DFT results

[r2SCAN+U] 3R-copper aluminum oxide: volume = 9.9 Å³ per atom [experiment: volume = 10.04 Å³/atom (diffraction)]
[r²SCAN] UIrSi (space group Cmcm, no. 63): formation energy = -0.83 eV per atom
[r²SCAN] CrZrF6 (space group I4/mmm, no. 139): density = 3.07 g/cm³, energy above competing phases = 55 meV/atom, cohesive energy = 5.31 eV/atom
[r²SCAN] CaFe2S4 (space group P21/c, no. 14): largest atomic moment = 3.29 μB, magnetisation = 0.00 T, lead of parallel spins over the best other order = -505 meV per magnetic atom
[HSEsol] Li2AuP (space group P63/mmc): computed band gap = 0.00 eV
[PBEsol+DMFT at 600 K with a fixed double counting] Mn3Fe8AlS16 (space group P-4m2, no. 115), double counting: fixed, kelvin: 600: magnetic ions' share of the states at the poorer edge of the gap by DMFT, taken as 0 if there is no gap or a wide band sets it = 0.0 %
[r²SCAN] SrGe2S5 (space group Cm, no. 8): net magnetic moment = 0.00 μB per atom
[r²SCAN] ErVO4 (space group I41/a): formation energy = -3.30 eV per atom